Computed values

HSE gives LiScS2 (No. 166) a calculated bandgap energy of 2.50 eV. HSE gives VF3 (No. 167) a calculated bandgap energy of 2.82 eV. r2SCAN0 gives HfO2 (P-43m) (no spin) a calculated bandgap energy of 7.19 eV. As measured, HfO2 (phase not stated) has a band gap of 5.6 eV. PBE0 gives SrHgHf7O16 (R3) a calculated bandgap energy of 4.43 eV. r²SCAN predicts that Cu2ZnTiSe4 (Pmn21) has a calculated bandgap energy of 0.86 eV. DD-r2SCANH predicts that Al2CS (I-42d) has a calculated bandgap energy of 3.00 eV. HSE06+D3 predicts that InO(OH) (No. 31) has a calculated bandgap energy of 3.71 eV. When it is measured, the optical gap is 3.7 eV (at an unstated temperature, by diffuse reflectance, on a powder). DD-r2SCANH with spin-orbit coupling gives Ag2SiO3 (No. 19) a calculated bandgap energy of 2.85 eV. DD-RSH-CAM with spin-orbit coupling predicts that Cs2AgVS4 (Fddd) has a calculated bandgap energy of 3.63 eV. HSE predicts that Ho2TeS2 (No. 164) (remark: 4f levels left out) has a calculated bandgap energy of 2.41 eV. HSE gives Ag2CuPSe4 (No. 121) a calculated bandgap energy of 0.89 eV. an optimally tuned hybrid with spin-orbit coupling predicts that AgCu2AsS4 (No. 121) has a calculated bandgap energy of 1.18 eV. HSE gives BaTe2F10 (No. 15) a calculated bandgap energy of 6.60 eV. GGA-PBEsol gives ZrAl2Ge (No. 139) a calculated bandgap energy of 0.00 eV. GGA-PBEsol predicts that Cu32MgHg15O64 (No. 82) has a calculated bandgap energy of 0.23 eV. rev-vdW-DF2 gives PdGa8Ge3Br32 (No. 12) a calculated bandgap energy of 0.68 eV. r²SCAN gives W54C (No. 123) (NSP calculation) a calculated bandgap energy of 0.00 eV. HSE predicts that Mg5CdO6 (No. 12) has a calculated bandgap energy of 4.55 eV. G0W0 with spin-orbit coupling predicts that KBaVS4 (No. 62) has a calculated bandgap energy of 2.60 eV. HSE predicts that Nd2HgO4 (C2/m) (remark: 4f levels left out) has a calculated bandgap energy of 3.76 eV. HSE predicts that PdSe (P42/mbc) has a calculated bandgap energy of 0.92 eV. In experiments on PdSe (B34, P42/m), the band gap is 0.2 eV (polycrystal, thermal gap, n-type). r²SCAN gives ZrAg2Si2 (I4/mmm) a calculated bandgap energy of 0.00 eV. HSEsol predicts that Cs8Sm8Ge7SiSe32 (No. 1) (remark: 4f levels left out) has a calculated bandgap energy of 2.56 eV. HSE gives In31IrTe16Se32 (No. 8) a calculated bandgap energy of 1.64 eV. HSE predicts that delafossite YCuO2 (No. 166) has a calculated bandgap energy of 3.92 eV. In the lab, YCuO2 (phase not stated) shows an optical gap of 3.5 eV. HSE06+D3 predicts that SrCuScTe3 (No. 63) has a calculated bandgap energy of 0.76 eV. HSE predicts that Ca12Be17O29 (No. 216) has a calculated bandgap energy of 5.05 eV. HSE predicts that Mg2HgZn2Se5 (No. 8) has a calculated bandgap energy of 2.05 eV. DFT-LDA predicts that Sr2AuGe2 (No. 12) has a calculated bandgap energy of 0.00 eV. DD-r2SCANH with spin-orbit coupling gives Al4Sb3As (P-43m) a calculated bandgap energy of 1.40 eV. r2SCAN+rVV10 gives CaLaMg (No. 129) a calculated bandgap energy of 0.00 eV. HSE predicts that CsGaS2-mC16 (No. 15) has a calculated bandgap energy of 4.42 eV.